Computed values

crystal & space group & case & functional & remark & result & observed \\
\hline
indium gallium phosphide InGa$_4$P$_5$ & R3m, No. 160 & - & DFT (PBEsol) & - & formation energy from the elements -0.35 eV/atom & - \\
calcite-type CdCO$_3$ & - & biaxial ε$_∥$ = -0.75%, (10$\bar{1}$0) plane & DFT (PBE) & - & energy relative to the unstrained structure 0.650 meV atom⁻¹; mean biaxial stress (tension positive) -0.925 GPa & - \\
Al2SeS & P-6m2 & +2.25% biaxial strain in the (0001) plane & DFT-LDA & - & computed minimum direct band gap 1.650 eV & - \\
ZrTi5N6 & C2/m & +1% biaxial strain in the (001) plane & DFT (PBE) & - & near-Fermi-level density of states (DOS, window half-width ≈ 0.4 eV) 0.440 states/eV per atom; energy relative to the unstrained structure 3.014 meV atom⁻¹; mean biaxial stress (tension positive) 4.840 GPa & - \\
AuCu3In2 & P-6m2 & - & MACE-MPA-0 (machine-learned potential) & without LO-TO splitting & highest optical phonon frequency at Γ 180 cm^-1 & - \\
fluorite CdF$_2$ & - & biaxial ε$_∥$ = +2.4%, (111) plane & DFT (PBE) & - & atomic volume 14.0 Å³ per atom & unstrained CdF2 (Fm-3m): volume 13.03 Å³/atom (diffraction) \\
titanium oxide TiO$_2$ & P3$_2$21, No. 154 & - & HSE06 hybrid DFT & - & computed minimum direct band gap 4.956 eV & TiO2 (anatase, I41/amd): smallest direct gap 3.5 eV \\
In$_2$PAs & R3m, No. 160 & - & DFT (PBE) & - & density ρ 4.974 g/cm3; mean nearest-neighbour (NN) spacing 2.607 Å; a-axis length 4.293 Å; c lattice constant 21.05 Å; average nearest-neighbor distance at the 4-coordinate In site 2.630 Å & - \\